- orthorhombic FeCoPtPd in Pmmm: PBEsol+SOC magnetic moment per atom 1.35 μ_B/atom
- trigonal La₉Ni₂Sn₃ in P3̄m1: r2SCAN density of states N(E) averaged over approximately EF ± 0.4 eV 0.988 states/eV per atom
- KAuCdS2 in P2/c, on the lattice of KAuCdSe2: PET-MAD-S 1.6 (machine-learned potential) bulk modulus K 14 GPa
- Hf₂CSe MAX phase, +0.8% isotropic strain within the (0001) plane: r2SCAN density of states N(E) averaged over approximately EF ± 0.2 eV 0.169 states/eV per atom, total energy per atom referenced to zero strain 2.149 meV/atom, mean in-plane stress (negative in compression) 2.736 GPa
- cubic ScHfIrCo in F4̄3m: PBEsol magnetic moment per atom 0.20 μ_B/atom
- tetragonal Rb₂SBr₄ in I4/mmm: PBEsol calculated band gap 1.81 eV
- tetragonal NbPt₂Ni in I4/mmm: PET-OMat-S (machine-learned potential) C44 116.2 GPa, Poisson's ratio (Voigt–Reuss–Hill average) 0.321, aggregate compressional wave velocity VP 4.860 km/s, transverse sound velocity vt of the polycrystalline aggregate 2.494 km/s, ΘD (elastic) 338.4 K
- trigonal Ca₃Al₃Sn₂TaO₁₄ in P321: HSE06 mean atomic volume 12.8 Å³ per atom
- rhombohedral In₇NP₆ in R3m: HSE06 calculated minimum direct energy gap 0.151 eV
- 4H-tin(IV) sulfide, [112̄0] axis strained uniaxially by -1%: rev-vdW-DF2 strong-absorption edge at α = 10 × 10⁴ cm⁻¹ 2.090 eV, optical reflectivity at a wavelength of 589 nm 32.69 %, 589 nm refractive index 3.600, extinction coefficient κ (λ = 589 nm) 0.483, 193 nm refractive index 1.988, extinction coefficient κ (λ = 193 nm) 2.833; vs lab value: unstrained SnS2 (P-3m1): refractive index = 2.85 (at 589 nm, middle principal value)
- orthorhombic Ga₂CrTeO₈ in Cmmm: SOGGA11 (remark: doubtful: it includes the strain energy of another functional's geometry) ΔHf -1.19 eV per atom
- Sn4Se5S3 in Pm: vdW-DF2 (remark: doubtful) electron effective mass 0.09 m₀
- rhombohedral Sc₃IrO₆ in R3̄, -0.5% isotropic strain within the (0001) plane: r2SCAN-L calculated minimum direct energy gap 2.269 eV
- orthorhombic Hf₆Co₄Cu₅Au in Amm2, at 8 GPa: LDA density of states N(E) averaged over approximately EF ± 0.4 eV 0.697 states/eV per atom
- orthorhombic MgTeMoO₆ in P2₁2₁2, +3% isotropic strain within the (001) plane: DD-r2SCANH calculated minimum direct energy gap 5.034 eV
- tetragonal Co₂NiSn in P4/mmm: PBEsol (remark: without LO-TO splitting) top zone-centre optical mode 273 1/cm
- tetragonal CaInAlSe₄ in I4̄, +2% (100) biaxial strain, out-of-plane dimension fixed: PBEsol electron effective mass 0.26 m₀
- cubic Nb₃W₅ in Im3̄m, -1.2% isotropic strain within the (001) plane: PBEsol mean atomic volume 16.0 Å³ per atom
- ScMnSi in P4/nmm: r2SCAN density of states N(E) averaged over approximately EF ± 0.2 eV 0.489 states/eV per atom, DOS spin polarization near EF -0.14 %, shear modulus (VRH average) 76.80 GPa, Hill-averaged Young's modulus 188.8 GPa, C11 188.5 GPa, C12 100.8 GPa
- tetragonal Ge₂Si in I4/mmm: MACE-MPA-0 (machine-learned potential) (remark: doubtful) ΔHf 0.37 eV per atom
- orthorhombic Hf₃Ta₃Si₄ in Amm2: PET-OMat-S (machine-learned potential) mean atomic volume 16.9 Å³ per atom
- tetragonal SRO327, +2% isotropic strain within the (110) plane: HSE06 magnetic moment per atom 0.33 μ_B/atom
- monoclinic Si₇C in Pm, +2% isotropic strain within the (100) plane: r2SCAN a 6.004 Å, cell parameter along the b axis 3.694 Å, cell length c 6.459 Å, crystal density 2.418 g cm⁻³, average nearest-neighbor distance ⟨dNN⟩ 2.156 Å, shortest Si nearest-neighbour distance 1.949 Å
- orthorhombic Pb₂Hg₂S₃Te in Amm2: LDA calculated minimum direct energy gap 0.521 eV
- Ni2Si3 in P-4c2: r2SCAN crystal density 5.337 g cm⁻³, average nearest-neighbor distance ⟨dNN⟩ 2.277 Å, a 5.486 Å, cell length c 8.338 Å, average distance from the Ni site to the atoms in its nearest-neighbour shell 2.387 Å
- rhombohedral In₂GaAlAs₄ in R3m: HSE03 calculated band gap 0.61 eV
- orthorhombic C₄H₁₀N₂O₄ in Pccn, +1% isotropic strain within the (010) plane: rVV10 total energy per atom referenced to zero strain 0.145 meV/atom, mean in-plane stress (negative in compression) 0.276 GPa
- tetragonal LaAu₄Ge₃ in P4/mmm: HSE06 ΔHf -0.38 eV per atom
- trigonal MgS (magnesium sulphide) in P3m1: PBEsol mean atomic volume 22.6 Å³ per atom; vs lab value: MgS (Fm-3m): volume = 17.61 Å³/atom (diffraction)
- cubic Y₂V₂O₇ in Fd3̄m, at 1.5 GPa: r2SCAN mean atomic volume 11.3 Å³ per atom
- V2Mn3CoSi2 in R3m: MACE-MPA-0 (machine-learned potential) bulk modulus K 244 GPa
- tetragonal Ti₄FeAu₃ in P4/mmm, +0.75% isotropic strain within the (110) plane: EAM (force field) mean atomic volume 17.0 Å³ per atom